Compound & Symmetry & Case & Theory & Remark & Result & experiment \\
\hline
RbAlSi₃O₈ & #2 & - & r2SCAN & or more & hole effective mass in the heaviest direction 50 m₀ & - \\
Sr₃Ga₂As₄ & #15 & - & r2SCANh, of the electrons alone, at long wavelengths & - & birefringence 0.209; refractive index n 2.942 & - \\
TlTaTeO6 & P312 & - & r2SCAN & - & phononic thermal conductivity κph parallel to the crystallographic a axis at 300 K from the BTE at the r2SCAN level 2.99 W/m-K; b-axis lattice thermal conductivity at 300 K from the Boltzmann transport equation with r2SCAN 2.99 W/m-K; c-axis lattice thermal conductivity at 300 K from the Boltzmann transport equation with r2SCAN 0.46 W/m-K; κ-weighted median phonon MFP (r2SCAN, BTE, 300 K) 8.4 nm; isotopically pure average lattice thermal conductivity at 300 K (r2SCAN, BTE) 2.15 W/m-K; four-phonon contribution to the total scattering rate of heat-carrying phonons at 300 K (BTE, r2SCAN) 14.5 % & - \\
rutile GeO2 & P42/mnm & - & HSE06 & - & calculated bandgap energy 3.65 eV & band gap 4.68 eV (rutile, 10 K, optical absorption) \\
Gd3AlO & Pm-3m & - & Boltzmann equation in r2SCAN & without scattering by electrons or spins; metallic, and in good metals electrons carry most of the heat; the lattice part leaves out scattering by electrons, so may be too high & lattice thermal conductivity anisotropy ratio κ_max/κ_min at 300 K (BTE, r2SCAN) 1.00; κ_lat along the lowest-conductivity axis (T = 300 K, r²SCAN) 7.30 W/m-K; directionally averaged lattice thermal conductivity κL at 300 K from the r2SCAN phonon BTE 7.31 W/m-K & - \\
AgAlSnS4 & I-4 & temperature: 300 & HSE06 & - & lattice contribution to the thermal conductivity at 300 K, maximum over all directions (Boltzmann transport, HSE06) 2.47 W/m-K; average isotopically pure lattice thermal conductivity at 300 K (BTE, HSE06) 2.48 W/m-K; proportion of heat-carrying phonon scattering due to 4-phonon interactions at 300 K (Peierls-Boltzmann equation, HSE06 hybrid functional) 18.0 %; thermal-conductivity-weighted median phonon mean free path at 300 K from HSE06 BTE calculations 71.1 nm; phonon thermal conductivity along a at 300 K from the BTE with HSE06 force constants 2.47 W/m-K; HSE06 phonon thermal conductivity in the b direction at 300 K from Boltzmann transport theory 2.47 W/m-K & - \\
zircon-type ZrSiO₄ & - & - & DD-r2SCANH with spin-orbit coupling & - & calculated bandgap energy 7.71 eV & band gap 6.5 eV (body-centred tetragonal, approximate) \\
yttrium orthovanadate (YVO₄) & #141 & temperature: 900, bands: hse06, carriers: electrons, doping: 19 & r2SCAN's bands fitted to HSE06's (with spin-orbit coupling) & - & band gap used in the calculation (HSE06 with spin-orbit coupling) 4.49 eV & - \\